First-principles data

Formula  Space group  Case  measured  Theory  Remark  Result
1T-TaSe2  #164  Al_{Ta}, under -3% of biaxial strain in the (0001) plane, 11.1% Al  -  PBE+D3(BJ)  -  lattice constant a 3.337 Å; lattice constant c 6.222 Å; mean distance from the doped site to its 6 nearest neighbours 2.497 Å; change in volume per atom -0.421 %
ordered Cd0.5Zn0.5GeO3  #146  -  -  PBE  -  mean electronic relative permittivity 4.663; long-wavelength refractive index (mean over directions) 2.159
NiMn3F8  #10  Vac_{F}^{×} (site 3 of 4), 24-atom cell  -  PBEsol  -  mean outward shift of the defect site's first shell of neighbours -0.105 Å; largest shift of a host atom 0.256 Å
Ti2LaKO6  #121  -  -  r2SCAN  -  formation energy -3.36 eV per atom
ordered NiGe0.5Si0.5(010)  #26  11.5 Å film  -  revPBE  -  density of states within about 0.2 eV of the Fermi level 0.504 states/eV per atom
rock-salt ZrN  Fm-3m  (001) surface, 4.6 Å film  ZrN (Fm-3m): work function 3.9 eV  LDA  -  work function 2.95 eV
InAlCO  #156  -  -  r2SCAN  doubtful: it includes the strain energy of another functional's geometry  energy of mixing from In2CO and Al2CO in the P3m1 structure 257.8 meV/atom
ordered SnSi1.5Ge0.5C2  #8  Ge_{Sn}^{×} (next to 3 C and 1 Ge), 30-atom cell  -  PBEsol  -  density of states within about 0.4 eV of the Fermi level 0.141 states/eV per atom
Al8CuCoRu2  #123  Pd_{Ru} (next to 8 Al and 2 Co), 1 in 8  -  PBE  -  lattice constant a 6.018 Å; lattice constant c 5.465 Å; mean distance from the doped site to its 10 nearest neighbours 2.566 Å; change in volume per atom 0.199 %
δ-TiH2(111)  #225  12.8 Å film  -  PBE  -  surface energy 1.30 J/m²
B20 RuGe  P213  (001) surface, 7.2 Å film  -  LDA  -  work function 4.91 eV
PtSnS2Se2  #12  -  -  optB86b-vdW  doubtful: it includes the strain energy of another functional's geometry  formation energy -0.48 eV per atom
WMoN2  P3m1  -  -  r2SCAN  -  lattice constant a 2.921 Å; lattice constant c 6.330 Å
CuO(101)  #131  5.0 Å film  -  PBEsol  -  surface energy 0.61 J/m²
TiNi3-type Pd3Th  -  -  -  MACE-MPA-0 (machine-learned potential)  -  shear modulus (Hill average) 51.13 GPa; Young's modulus (Hill average) 137.4 GPa; elastic constant C11 220.2 GPa; elastic constant C12 114.7 GPa; elastic constant C13 110.8 GPa; elastic constant C33 204.3 GPa
Ti4NbN5  C2/m  -  -  LDA  -  density of states within about 0.4 eV of the Fermi level 0.442 states/eV per atom
Al3Zr  #12  Ga_{Al} (site 3 of 3), 1 in 24  -  PBEsol  -  substitution energy -0.12 eV
α-Si3N4  -  C_{N} (site 2 of 4), 1 in 16  -  PBE  doubtful  net spin moment of the cell 0.500 μB; largest spin moment on one atom 0.117 μB
ZrTaCN  P3m1  (11-20) surface, 7.9 Å film  -  MACE-MPA-0 (machine-learned potential)  -  surface energy 2.55 J/m²
CaPbTi2O6  Pmm2  -  -  r2SCAN  doubtful  hole mass (harmonic mean over directions) 1.401 m_e
WTaS4  #187  Nb_{W}, 1 in 4  -  PBE  -  density of states within about 0.4 eV of the Fermi level 0.440 states/eV per atom
MoW2Si6  #21  -  -  MS2  -  calculated band gap 0.00 eV
InBi  Immm  -  InBi (P4/nmm): volume 29.88 Å³/atom (diffraction)  r2SCAN  -  volume 29.9 Å³ per atom
ferroelectric NaNO2  -  -  a = 3.502, b = 5.379, c = 5.521 Å (30 K, diffraction, on the paper's own axes), density 2.144 g/cm³ (293 K)  PBEsol  -  lattice constant a 3.556 Å; lattice constant b 5.411 Å; lattice constant c 5.519 Å; density 2.158 g/cm³; mean distance to the nearest neighbour 1.562 Å; shortest distance between two atoms 1.260 Å
ordered W0.5Mo0.5Ge0.5Si1.5  #99  W_{Ge}^{×}, 24-atom cell, from the pure elements  -  PBEsol  -  formation energy 2.86 eV
InBPSb(11-20)  #156  7.8 Å film  -  PBE0@PBE  -  calculated band gap 1.97 eV
Mo2Hf2C3  #160  Vac_{Hf}^{×} (3-fold site), 28-atom cell  -  PBEsol  -  density of states within about 0.4 eV of the Fermi level 0.474 states/eV per atom
Si2CGe  #160  B_{Si} (3-fold site), 1 in 14  -  PBE  doubtful  substitution energy 0.95 eV
monoclinic AlGaO3  -  Ti_{Ga}, 16.7% Ti  -  PBEsol  -  lattice constant a 12.13 Å; lattice constant b 3.020 Å; lattice constant c 5.729 Å; mean distance from the doped site to its 6 nearest neighbours 2.044 Å; change in volume per atom 1.059 %
In4GaSb4P  Imm2  -  -  PBEsol  -  formation energy -0.07 eV per atom
CdI2-type HfSe2  -  2D sheet, 1 layer  -  LDA  -  electron affinity 5.27 eV
IrRu5  #155  Cu_{Ir}, 1 in 4  -  LDA  -  density of states within about 0.4 eV of the Fermi level 0.881 states/eV per atom